PBEsol gives RhCu2Al4 (Cmmm) a V/N of 14.2 A^3/atom.
PBEsol predicts that Cu$_{3}$Sn (P6$_{3}$/mmc) (under biaxial strain of -1.2% in the (11$\bar{2}$0) plane) has a reflectance R at λ = 589 nm of 63.55 %, a real refractive index (589 nm) of 2.814, an extinction coefficient at 589 nm of 4.041, a real refractive index (193 nm) of 1.180 and an extinction coefficient at 193 nm of 2.165.
PBEsol+SOC gives EuAu3Ga (I4mm) an electronic density of states near the Fermi level (within about 0.2 eV) of 1.194 states/eV per atom, a maximum site-projected spin moment of 6.465 Bohr magnetons and a magnitude of the largest atomic orbital magnetic moment of 0.441 Bohr magnetons.
LDA predicts that cubic Laves phase LaOs$_{2}$ has a V/N of 18.4 A^3/atom. Experimentally, LaOs2 (Fd-3m) has a volume of 19.29 Å³/atom (diffraction).
PBEsol gives ZrMo$_{3}$ (Fm$\bar{3}$m) (cell parameters taken from TiMo$_{3}$) a single-crystal elastic constant C44 of 80.62 GPa, a ν (Hill average) of 0.346, a longitudinal sound velocity v$_{l}$ (polycrystalline) of 6.459 km s⁻¹, a shear sound speed (polycrystalline) of 3.131 km s⁻¹ and a θ$_{D}$^el of 422.7 K.
PBEsol predicts that Pb$_{2}$ScTaO$_{6}$ (P4/mmm) has a V/N of 13.3 A^3/atom.
PBEsol+SOC predicts that Fe$_{3}$IrSi$_{4}$ (R3) has a magnetization M of 0.14 Bohr magnetons per atom.
PBEsol predicts that CaCdCu$_{4}$O$_{6}$ (Pmm2) has an electronic density of states near the Fermi level (within about 0.4 eV) of 0.285 states/eV per atom.
HLE16 gives Al$_{2}$TeO$_{6}$ (P$\bar{3}$1m) (under biaxial strain of +3% in the (11$\bar{2}$0) plane) a CBM effective mass of 0.31 m_0.
OFR2 gives Cr$_{2}$Rh$_{3}$ (I4/mmm) (sheared by +6.75% between the [110] and [001] axes) a calculated E$_{g}$ of 0.00 eV.
r²SCAN gives Sr$_{2}$Co$_{2}$In (Immm) (in the ferromagnetic phase) an electronic density of states near the Fermi level (within about 0.4 eV) of 0.602 states/eV per atom, a spin polarization around the Fermi energy of -26.45 % and a maximum site-projected spin moment of 1.925 Bohr magnetons.
PBEsol gives Pd$_{4}$Ag$_{5}$ (Immm) (under biaxial strain of -1.5% in the (100) plane) an electronic density of states near the Fermi level (within about 0.2 eV) of 0.436 states/eV per atom and a ⟨σ$_{∥}$⟩ (tension positive) of -3.742 GPa.
r²SCAN predicts that Ni$_{3}$Au$_{3}$Ga$_{2}$ (Pmmm) has a V/N of 13.9 A^3/atom.
r²SCAN gives InVO$_{4}$-V (under biaxial strain of +0.8% in the (001) plane) a longest center-to-vertex distance in the O coordination polyhedron of 2.338 Å and a strain along the (001) plane normal of -0.681 %.
SevenNet-l3i5 (machine-learned potential) gives CaSiSeO6 (P312) a V/N of 11.4 A^3/atom.
r²SCAN gives Pd$_{2}$In$_{3}$ (P$\bar{3}$m1) (under biaxial strain of -3% in the (10$\bar{1}$0) plane) a V/N of 19.5 A^3/atom.
PET-OMat-S (machine-learned potential) gives Ti2Nb2RuAl7 (Imm2) (remark: without LO-TO splitting) a top zone-centre optical mode of 357 1/cm.
HSE06 gives Cd5SSeTe3 (Cm) (+4.5% biaxial strain in the (001) plane) a calculated E$_{g}$ of 1.23 eV.
r2SCAN+D3(BJ) predicts that CH$_{3}$N$_{3}$O$_{2}$Se (P$\bar{1}$) (under 8 GPa) (remark: without LO-TO splitting) has a top zone-centre optical mode of 3250 1/cm.
r²SCAN predicts that Pd$_{4}$Cu$_{3}$Sn$_{2}$ (C2/m) (under biaxial strain of -2% in the (100) plane) has a V/N of 14.7 A^3/atom.
B1WC predicts that AgAuZnSiS$_{4}$ (I$\bar{4}$) has a calculated E$_{g}$ of 1.85 eV.
HSE06+D3 predicts that MgGeO3 (P21/m) (at 2 GPa) has a calculated E$_{g}$ of 5.22 eV. Measurements on MgGeO3 (Pbca) at ambient pressure find an optical gap of 5.68 eV (polycrystal, 295 K, diffuse reflectance).
SevenNet-0 (machine-learned potential) predicts that Rh$_{3}$Mg$_{2}$In (P4/mmm) has a lowest optical phonon frequency at Γ (imaginary shown as negative) of 86.94 1/cm.
MACE-MPA-0 (machine-learned potential) predicts that dolomite-type MgCdC$_{2}$O$_{6}$ ([11$\bar{2}$0] axis strained by -4.5%, remaining dimensions unchanged) has an elastic strain energy of 14.75 meV atom⁻¹ and a uniaxial tensile stress (negative in compression) of -10.24 GPa.